ZrPt₇ intermetallic (Fm-3m) was studied in LDA (VWN), where its mean density of states in a window of roughly ±0.2 eV centred on EF equals 1.032 states/eV per atom. Within HSE03, C₁₀H₆N₄O₄ (Fmmm) (1 GPa) is found to have a calculated electronic band gap of 2.65 eV. Within LDA, ordered Ti₀.₇₅Hf₀.₂₅C (Cmmm) ((001) in-plane biaxial strain of -3%) is found to have a mean density of states in a window of roughly ±0.2 eV centred on EF of 0.151 states/eV per atom. Mo₄Ru₆CoNi intermetallic (Cm) (uniaxial strain ε = +1.5% along [001]) was studied in BEEF-vdW, where its mean density of states in a window of roughly ±0.4 eV centred on EF equals 1.076 states/eV per atom. AlSeF (P-1) (at the lattice parameters of AlTeF) was studied in optPBE-vdW, where its modulus of rigidity (Hill average) equals 7.13 GPa, its Young's modulus (Voigt–Reuss–Hill average) equals 15.63 GPa and its Poisson's ratio (Voigt–Reuss–Hill average) equals 0.096. Within r2SCAN, 27H-silicon carbide (uniaxial strain ε = +0.5% along [11-20]) is found to have a cell volume per atom of 10.4 Å³ per atom. When unstrained SiC (R3m) is measured, the volume is 10.33 Å³/atom (diffraction). Within MACE-MPA-0 (machine-learned potential), cobalt palladium silicide (Co₂PdSi₂) (P4/mbm) ((100) in-plane biaxial strain of -1.2%) is found to have a cell volume per atom of 11.5 Å³ per atom. Within SCAN, strontium nickel palladium silicide (SrNiPdSi) (P6₃mc) (remark: doubtful: it includes the strain energy of another functional's geometry) is found to have a formation energy of -0.61 eV per atom.